Bi2Sb2SeTe5 in #10, free-standing 2D crystal, 2-layer-thick film by HSE06 -> computed smallest direct gap 0.721 eV
Y2O3 in #167, (0001)-oriented surface, 5.0 Å thick layer by PBE0@PBE -> computed smallest direct gap 4.573 eV; vs lab value: bulk Y2O3 (Ia-3): band gap 5.6 eV (approximate value)
AlBN2 in #8, (010)-oriented surface, 5.3 Å thick layer by HSE06@PBE -> computed smallest direct gap 3.345 eV
MgCdZn2O4 in Amm2 by PBEsol+D3 -> computed smallest direct gap 0.666 eV
ordered Ga0.8Al0.2P in #44 by PBE+D4 -> computed smallest direct gap 1.759 eV
chalcopyrite MgSnAs2 in I-42d, (110) surface, 10.8 Å film by HSE06@PBE -> computed smallest direct gap 1.577 eV
NaHS in P21/m, (010) surface, 9.0 Å film by PBEsol -> computed smallest direct gap 3.164 eV
KAg2SbTe4 in I-42m, (100) surface, 11.0 Å film by RPBE -> computed smallest direct gap 0.663 eV
In2Ga3P2As3 in #44, (010)-oriented surface, 6.1 Å thick layer by LAK -> computed smallest direct gap 0.936 eV
WTeO6 in #148, (10-10)-oriented surface, 7.3 Å thick layer by PBE -> computed smallest direct gap 0.860 eV
In3P2As in P3m1 by HSE06@PBE -> computed smallest direct gap 1.057 eV
Y2ScInN4 in I-4m2, (100) surface, 12.0 Å film by r²SCAN -> computed smallest direct gap 1.584 eV
Si2CGe in #156, (11-20)-oriented surface, 3.4 Å thick layer by LDA -> computed smallest direct gap 0.631 eV
Pb3Se2Te in P21/m, (010) surface, 8.8 Å film by PBEsol (remark: doubtful) -> computed smallest direct gap 0.934 eV
rock salt PbSe, (001)-oriented surface, 9.4 Å thick layer by HSE06 -> computed smallest direct gap 1.299 eV; vs lab value: bulk PbSe (rocksalt, Fm-3m): smallest direct gap 0.29 eV (300 K)
alpha-cristobalite SiO2 in #92, (001)-oriented surface, 5.2 Å thick layer by HSE06@PBE -> computed smallest direct gap 5.170 eV; vs lab value: bulk SiO2 (P42/mnm): optical gap 8.75 eV (single crystal, 290 K, optical absorption threshold)
BN in #187, free-standing 2D crystal, 3-layer-thick film by PBE0@PBE -> computed smallest direct gap 6.688 eV; vs lab value: BN (hexagonal (layered), P63/mmc): smallest direct gap 6.42 eV (film, 300 K, photocurrent excitation spectroscopy)
alpha-MgCl2 in #166, free-standing 2D crystal, 1 monolayer by WC -> computed smallest direct gap 6.104 eV; vs lab value: bulk MgCl2 (R-3m): band gap 9.2 eV
ordered AlP0.5As0.5 in #160, (11-20)-oriented surface, 6.0 Å thick layer by HSE06 -> computed smallest direct gap 0.980 eV
In2AlAsSb2 in P3m1, (11-20) surface, 9.0 Å film by r²SCAN -> computed smallest direct gap 1.270 eV
LaAlO3 in I4/mcm, (100) surface, 10.8 Å film by PBE+D3(BJ) -> computed smallest direct gap 3.799 eV; vs lab value: bulk LaAlO3 (R-3c): band gap 5.6 eV (single crystal, optical measurement)
Ge2PBr in #31, free-standing 2D crystal, 2-layer-thick film by rev-vdW-DF2 -> computed smallest direct gap 1.165 eV
GeSc2SeTe3 in #44 by HSE06 -> computed smallest direct gap 1.073 eV
H-LaBO3 in P21/m by HSE06@PBE -> computed smallest direct gap 7.369 eV